Simulation summary

We ran PBEsol on the Pt-Zn-Ag compound PtZnAg2 [P4mm, no. 99] and found that its ρ(300 K) is 4 μΩ-cm.

We ran PBEsol on TiP-type ZrAs and found that its ρ(300 K) is 31 μΩ-cm. Measurements on ZrAs (P63/mmc) find a resistivity of 393 μΩ cm (powder, 300 K, four-lead).

We ran r2SCAN on the Sc-Ga-Al compound ScGaAl [P4/nmm, no. 129] and found that its ρ(300 K) is 24 μΩ-cm.

When RuCuZn2 [Fm-3m] is calculated with r2SCAN, the ρ(300 K) is 6 μΩ-cm.

When the Al-La-Zn-In compound AlLaZnIn2 [I4mm, no. 107] is calculated with PBEsol, the ρ(300 K) is 21 μΩ-cm.

We ran PBEsol on ordered W0.5Mo0.5 [R3, no. 146] and found that its ρ(300 K) is 18 μΩ-cm.

We ran r2SCAN on the Mo-Pt-Rh compound Mo2PtRh [P4/mmm, no. 123] (remark: doubtful) and found that its ρ(300 K) is 16 μΩ-cm.

We ran PBEsol on HfPdAgSi2 (hafnium palladium silver silicide) [I-4m2, no. 119] and found that its ρ(300 K) is 27 μΩ-cm.

We ran r2SCAN on the Ti-Nb-Rh-Al compound TiNbRh4Al2 [Pmm2, no. 25] (constrained to the TiNbCo4Al2 lattice) and found that its ρ(300 K) is 53 μΩ-cm.

We ran PBEsol on Pd3Sn2S2 (palladium tin sulfide) [R-3m, no. 166] and found that its ρ(300 K) is 100 μΩ-cm.

We ran PBEsol on LaRuCoAs2 (lanthanum ruthenium cobalt arsenide) [I-4m2, no. 119] and found that its ρ(300 K) is 56 μΩ-cm.

When CuNiIn3 [P3m1] is calculated with r2SCAN, the ρ(300 K) is 7 μΩ-cm.

When D019 Mg3Y is calculated with r2SCAN, the ρ(300 K) is 31 μΩ-cm.

When HfTa5N6 [P-6m2] is calculated with r2SCAN, the ρ(300 K) is 38 μΩ-cm.

When the Y-Cu-In compound YCuIn [C2/m, no. 12] is calculated with PBEsol, the ρ(300 K) is 32 μΩ-cm.

We ran r2SCAN on ZrVB4 (zirconium vanadium boride) [P6/mmm, no. 191] (constrained to the TaVB4 lattice) and found that its ρ(300 K) is 7 μΩ-cm.

When TiMo2Sb (titanium molybdenum antimonide) [Ama2, no. 40] is calculated with r2SCAN, the ρ(300 K) is 41 μΩ-cm.

When the Hf-Cu-Sn compound HfCuSn [F-43m, no. 216] (constrained to the HfIrSn lattice) is calculated with PBEsol, the ρ(300 K) is 30 μΩ-cm.

When the Ba-Cu-In-Sn compound BaCu2InSn [I-4m2, no. 119] is calculated with r2SCAN, the ρ(300 K) is 22 μΩ-cm.

When TiZrW2N4 (titanium zirconium tungsten nitride) [Amm2, no. 38] is calculated with PBEsol (remark: doubtful), the ρ(300 K) is 32 μΩ-cm.

When ordered Ba0.5Sr0.25Ca0.25 [Pmmm, no. 47] is calculated with PBEsol, the ρ(300 K) is 42 μΩ-cm.

We ran r2SCAN on rock-salt ZrN [Fm-3m] (-1.5% biaxial strain in the (111) plane) and found that its ρ(300 K) is 14 μΩ-cm. Experiment gives unstrained ZrN (rock-salt, Fm-3m) a resistivity of 13.6 μΩ cm (bulk, approximate).

We ran r2SCAN on TiMo2RuN2 (titanium molybdenum ruthenium nitride) [Imm2, no. 44] and found that its ρ(300 K) is 79 μΩ-cm.

When ordered Hf0.5Ti0.5Mo [P4/mmm, no. 123] is calculated with PBEsol (remark: doubtful), the ρ(300 K) is 44 μΩ-cm.